| formula | symmetry | system | method | remark | result | experimental value |
|---|---|---|---|---|---|---|
| Ba2ZrTiO6 | P4/mmm | +3.6% shear strain between [100] and [001] | optB88-vdW | doubtful | effective mass of electrons 0.71 mₑ | - |
| Bi2FeAlO6 | R3 | -0.75% biaxial strain in the (0001) plane | DFT-PBE | - | net magnetic moment μ 0.50 Bohr magnetons per atom | - |
| InGa3As3Sb | Amm2 | - | SevenNet-0 (machine-learned potential) | - | bulk modulus K 48 GPa | - |
| Ca3ZrSn2O9 | Cmmm | - | rigid-ion Morse (force field) | - | lowest zone-center optical phonon frequency (negative if imaginary) -130.1 cm⁻¹ | - |
| PbCdBr4 | - | isolated sheet | DFT-PBEsol | - | effective mass of electrons 0.53 mₑ | - |
| MnBr2 | P-3m1 | lattice parameters set to CoBr2 values | vdW-DF2 | - | maximum site-projected spin moment 4.629 Bohr magnetons | unstrained MnBr2 (CdI2 type, P-3m1): ordered moment = 5 μB (for Mn) |
| Mg3Al2N4 | C2/c | [001] axis strained uniaxially by +3% | PET-MAD-S 1.6 (machine-learned potential) | - | mean atomic volume 11.0 A^3/atom | - |
| ThTi2O6 | C2/c | [010] axis strained uniaxially by +1% | DFT-PBEsol | doubtful | harmonic average of the effective mass of holes over crystal directions 2.269 mₑ | - |
| ZnGeAl | P4mm | lattice parameters set to ZnLiAl values | DFT-PBEsol | doubtful | density of states within about 0.2 eV of the Fermi energy 0.378 states/eV per atom; ⟨vF⟩ 10.46 10⁵ m/s | - |
| tetradymite-type Sb2SeTe2 | - | +1.6% (0001) biaxial strain | PBE+D3(BJ) | - | a 4.259 Å; c-axis lattice parameter 28.72 Å; density 6.380 g/cm^3; avg. NN distance rNN 3.003 Å; min. Te–1NN distance 3.001 Å; longest center-to-vertex distance in the Te coordination polyhedron 3.001 Å | unstrained Sb2SeTe2 (rhombohedral tetradymite, R-3m): a = 4.178, c = 29.896 Å (300 K, hexagonal setting, powder XRD) |
| PbCaSn2O6 | P4/mmm | - | DFT (LDA) | - | theoretical electronic band gap 0.73 eV | - |
| ZrN | P63/mmc | -2% uniaxial strain along [1-100] | DFT-PBEsol | - | density of states within about 0.2 eV of the Fermi energy 0.281 states/eV per atom | - |
| wurtzite CdSe | P63mc | +1% uniaxial strain along [0001] | Stillinger-Weber (force field) | - | mean atomic volume 27.8 A^3/atom | unstrained CdSe (P63mc): volume = 28.05 Å³/atom (diffraction) |
| high quartz (SiO2) | - | -2.4% (10-10) biaxial strain | non-SCC DFTB (tight binding) | - | E_strained − E_unstrained 10.24 meV per atom; mean in-plane stress (negative in compression) -5.263 GPa | - |
| wurtzite BAs | P63mc | +1.2% biaxial strain in the (0001) plane | DFT-PBEsol | - | perpendicular strain ε⊥ along the (0001) normal -0.171 % | - |
| MgScAlO4 | R3m | - | DFT-PBE | - | theoretical electronic band gap 4.15 eV | - |